Computed values

Calculations on LaAg<sub>2</sub> (Imma, orthorhombic) (+3% biaxial strain in the (010) plane, other dimensions held) with PBEsol yield an electronic density of states near the Fermi level (within about 0.2 eV) of 0.900 states/eV per atom, a ΔE vs. the undeformed cell of 22.37 meV/atom and a mean in-plane stress (negative in compression) of 4.745 GPa. Calculations on KNbO<sub>3</sub> (Pm-3m, cubic) (+1.5% shear strain between [001] and [110]) with GW (G0W0@PBE) yield a theoretical band gap E<sub>g</sub> of 2.5 eV. Calculations on SrSc<sub>2</sub>TiO<sub>6</sub> (Imm2, orthorhombic) (on the lattice of BaSc2TiO6) with HSE06 yield a theoretical band gap E<sub>g</sub> of 4.6 eV. With PBEsol, we obtain for chalcopyrite CuGaSe<sub>2</sub> (I-42d, tetragonal) (+1% uniaxial strain along [110]) a lattice parameter a of 5.597 Å, a c-axis length of 11.01 Å, a mass density of 5.609 g/cm3, an average nearest-neighbor distance ⟨d<sub>NN</sub>⟩ of 2.396 Å, a shortest Ga–X distance (X in the first shell) of 2.434 Å and a longest Ga bond length in the first coordination shell of 2.439 Å. Experimentally, unstrained CuGaSe2 (chalcopyrite, I-42d) has a density of 5.56 g/cm³. Experimentally, unstrained CuGaSe2 (I-42d) has a = 5.612 Å. Calculations on MnFe<sub>2</sub>Si (Fm-3m, cubic) (+1.2% uniaxial strain along [111]) with MACE-MPA-0 (machine-learned potential) yield a ΔE vs. the undeformed cell of 1.670 meV/atom and a uniaxial stress (tension positive) of 4.048 GPa. With revPBE+D3(BJ), we obtain for orthorhombic SiS<sub>2</sub> (Ibam, orthorhombic) (at 2 GPa) a reciprocal of the direction-averaged inverse hole effective mass of 1.216 mₑ. Calculations on NaLaZr2O6 (Pmma) (Pmma order with 67% unlike pairs) with PBEsol yield a formation energy of -3.3 eV/atom. Calculations on HCdOCl (P6<sub>3</sub>mc, hexagonal) (+2.4% uniaxial strain along [11-20], other dimensions held) with PBE yield a ΔE vs. the undeformed cell of 1.849 meV/atom and a uniaxial stress (tension positive) of 1.752 GPa. With PBE, we obtain for LaLi<sub>2</sub> (P6/mmm, hexagonal) an elastic constant C<sub>13</sub> of 10.96 GPa, an elastic constant C<sub>33</sub> of 43.10 GPa, an elastic constant C<sub>44</sub> of 11.77 GPa, a Poisson's ratio (Hill) of 0.265, a polycrystalline P-wave velocity of 3.376 km s⁻¹ and a transverse wave speed c<sub>T</sub> in a polycrystalline solid of 1.909 km s⁻¹. Calculations on Cs-I (+3% biaxial strain in the (111) plane, other dimensions held) with r2SCAN yield an electronic density of states near the Fermi level (within about 0.2 eV) of 1.163 states/eV per atom and a mean carrier speed at the Fermi energy of 6.037 10⁵ m/s. Calculations on ZrSiC<sub>2</sub> (P3m1, trigonal) with PBEsol yield an atomic volume of 13 A^3/atom. Calculations on ε-Ag<sub>2</sub>V<sub>4</sub>O<sub>11</sub> (+3% uniaxial strain along [001]) with PBE yield an atomic volume of 13 A^3/atom. As measured, unstrained Ag2V4O11 (C2/m) has a volume of 12.13 Å³/atom (diffraction). With MACE-MPA-0 (machine-learned potential), we obtain for MgZn5O6 (R3) (-2% biaxial strain in the (0001) plane) an atomic volume of 12 A^3/atom. Calculations on BiFeO<sub>3</sub> (R3c, rhombohedral) (-0.5% biaxial strain in the (0001) plane) with LDA (remark: not the ground state) yield an electronic density of states near the Fermi level (within about 0.2 eV) of 0.609 states/eV per atom, a spin polarization near the Fermi level of -64.31 % and a highest spin magnetic moment among all atomic sites of 2.659 μB. Experiment gives unstrained BiFeO3 (R3c) an ordered moment of 3.75 μB (for Fe). Calculations on Ba<sub>4</sub>GeSeTe<sub>4</sub> (R3m, rhombohedral) with PW91 yield an atomic volume of 39 A^3/atom. With PET-OMat-S (machine-learned potential), we obtain for HfTi<sub>2</sub>N<sub>3</sub> (P-3m1, trigonal) an atomic volume of 10 A^3/atom. With vdW-DF, we obtain for Li<sub>2</sub>RhAl (F-43m, cubic) (+3.6% uniaxial strain along [110]) an electronic density of states near the Fermi level (within about 0.2 eV) of 0.354 states/eV per atom, a mean carrier speed at the Fermi energy of 7.253 10⁵ m/s and a uniaxial stress (tension positive) of 3.487 GPa. Calculations on WCrS<sub>2</sub>Se<sub>2</sub> (P3m1, trigonal) with HSE06 yield a theoretical smallest valence-to-conduction band gap at the same k-point of 1.002 eV. With r2SCAN, we obtain for LiPdGa<sub>2</sub> (Fm-3m, cubic) an atomic volume of 14 A^3/atom. In experiments on LiPdGa2 (Fm-3m), the volume is 13.87 Å³/atom (diffraction). Calculations on a sheet of ordered W<sub>0.5</sub>Mo<sub>0.5</sub>S<sub>2</sub> with GLLB-SC yield a theoretical smallest valence-to-conduction band gap at the same k-point of 2.289 eV. Calculations on a sheet of ordered MoS<sub>0.5</sub>Se<sub>1.5</sub> (-0.8% biaxial strain in its plane) with r2SCAN yield a reciprocal of the direction-averaged inverse hole effective mass of 0.611 mₑ, a ΔE vs. the undeformed cell of 2.129 meV/atom and a mean in-plane stress (σ<sub>xx</sub> + σ<sub>yy</sub>)/2 (negative in compression) of -1.257 N/m. Calculations on Ba<sub>2</sub>AlTaO<sub>6</sub> (P4/mmm, tetragonal) (+1% biaxial strain in the (001) plane) with PBEsol (remark: without LO-TO splitting) yield a highest Γ-point phonon frequency of 712 cm-1. Calculations on Al<sub>3</sub>P<sub>2</sub>As (P3m1, trigonal) with r2SCAN yield a theoretical band gap E<sub>g</sub> of 1.7 eV. With LDA, we obtain for rhombohedral WS<sub>2</sub> (-2.25% biaxial strain in the (0001) plane) an electron effective mass of 0.44 mₑ.